Calculated properties

Formula  Symmetry  System  observed  Method  Remark  Theoretical energy band gap [eV]
cubic O2Th  Fm-3m  -  band gap 5.5 eV (approximate)  DFT (r2SCAN)  -  4.9
cubic EuOs4Sb12  Im-3  -  -  r2SCAN0  -  0.8
rhombohedral BiTe2Tl  R-3m  r2SCAN+rVV10 optimized structure  -  QSGW with the vertex  -  0.7
orthorhombic GdS3Sc  Pnma  -  band gap 2.1 eV (optical band gap)  rVV10  -  1.1
cubic O2U  -  -  band gap 1.87 eV (approximate value)  PBE0  -  3.2
cubic S4Tl3V  I-43m  r2SCAN+rVV10 optimized structure  band gap 1.76 eV (cubic, photoconductivity)  HSE06 with spin-orbit coupling  -  2.6
demicheleite-(I) (BiIS)  -  r2SCAN+rVV10 optimized structure  band gap 1.5 eV (powder, room-temperature diffuse reflectance)  DD-RSH-CAM with spin-orbit coupling  -  1.9
tetragonal FeGa3  P4_2/mnm  structure relaxed at the r²SCAN level  -  HISS  -  1.1
zircon-type AsO4Y  I4_1/amd  -  -  r2SCAN0  -  7.6
NdScO3  Pnma  on the r2SCAN structure  NdScO3 (Pnma): band gap 5.52 eV (film, ellipsometry)  PBEsol with ACBN0's U's  4f levels left out  6.2
alpha-P2Zn3  -  structure relaxed at the r²SCAN level  band gap 1.5 eV  hybrid DFT (HSE06)  -  1.2
tetragonal As2Fe2Sr  I4/mmm  -  -  hybrid DFT (HSE06)  -  0.4
orthorhombic Ba3Se7Th  Imm2  -  -  B3LYP  -  2.2
orthoferrite FeO3Yb  Pnma  -  optical gap 2.1 eV (orthorhombic)  r2SCAN+rVV10  -  0.2
alpha-TeO2  P41212  on the r2SCAN structure  optical gap 3.5 eV  G0W0@r2SCAN  -  4.6
tetragonal Ag2Cs2S4Ti  P4_2/mcm  r2SCAN+rVV10 optimized structure  band gap 2.44 eV (optical absorption)  r2SCANh  -  2.3
demicheleite-(Br) (BiBrS)  -  r2SCAN+rVV10 optimized structure  band gap 1.95 eV (experimental value quoted from Springer Materials)  LC-ωPBE  -  7.1
EuCdGeSe4  Ama2  on the r2SCAN+rVV10 structure  band gap 2.25 eV (orthorhombic)  r2SCANh  -  0.9
zircon-type O4SiZr  -  -  band gap 6.5 eV (body-centred tetragonal, approximate experimental value)  DFT-PBE  -  4.6
spinel ZnCr2S4  Fd-3m  -  -  revTPSS  -  1.0
Cs2AgSbCl6 double perovskite  Fm-3m  -  -  RPBE  -  1.6
K2Te  Fm-3m  -  -  RPBE  -  2.2
monoclinic Cu3KS2  C2/m  structure relaxed at the r²SCAN level  band gap 1.46 eV (powder, UV-vis absorption)  HSE06 with spin-orbit coupling  -  1.5
orthorhombic F3Y  -  -  -  BEEF-vdW  -  7.7
α-SrSiO3  C2/c  -  -  rev-vdW-DF2  -  4.6
forsterite (Mg2O4Si)  Pnma  -  band gap 8.8 eV (forsterite)  PBE0  -  7.4
lawrencite (Cl2Fe)  -  -  -  hybrid DFT (HSE06)  -  3.6
trigonal CaP2Zn2  P-3m1  -  -  BEEF-vdW  -  1.1
Ag7PbP3S12  P21/c  -  Ag7PbP3S12 (monoclinic): band gap 2.09 eV  PBE0  it relaxed far from the starting structure  3.5
stannite Cu2GeSe4Zn  I-42m  -  Cu2GeSe4Zn (phase not stated): band gap 1.6 eV (direct)  PBE0  -  1.5
defect chalcopyrite Ga2S4Zn  I-4  structure relaxed at the r²SCAN level  -  G0W0@HSE06  -  4.2
orthorhombic BaI2  Pnma  -  -  r2SCAN0  -  5.3